1. BaPt2P (I41/amd), +4.5% equibiaxial strain in (110): DFT-LDA volume per atom 25.9 Å³ per atom
2. Sc4O (Cmce): TM volume per atom 19.2 Å³ per atom
3. Ti2Ni2In (P4/mbm): DFT-LDA volume per atom 14.0 Å³ per atom
4. CsKTl2Se4 (I4): r2SCAN meta-GGA volume per atom 32.4 Å³ per atom
5. Zn3STe2 (P3m1), +0.5% strain applied along the [1-100] axis: r2SCAN meta-GGA volume per atom 25.5 Å³ per atom
6. GaAl2BP4 (Imm2): r2SCAN meta-GGA volume per atom 18.4 Å³ per atom
7. C6H10N22O4 (P-1), at 3 GPa: r2SCAN+D3(BJ) volume per atom 8.6 Å³ per atom [expt.: C6H10N22O4 (P-1) at ambient pressure: volume 10.11 Å³/atom (173 K, diffraction)]
8. Bi2WO6 (C2/m), -3% equibiaxial strain in (100): PET-OMAD-S (machine-learned potential) volume per atom 13.3 Å³ per atom [expt.: unstrained Bi2WO6 (C2/m): volume 14.40 Å³/atom (diffraction)]
9. HfZr2Pt4Ge4 (Immm): r2SCAN meta-GGA volume per atom 17.1 Å³ per atom
10. CdRhCo2C (P4/mmm): SevenNet-0 (machine-learned potential) volume per atom 12.1 Å³ per atom
11. FeMg2Al3Ga3 (P-62m): r2SCAN meta-GGA volume per atom 16.9 Å³ per atom
12. SiSn (P-3m1), -2% uniaxial strain along [11-20]: DFT (PBEsol) volume per atom 26.6 Å³ per atom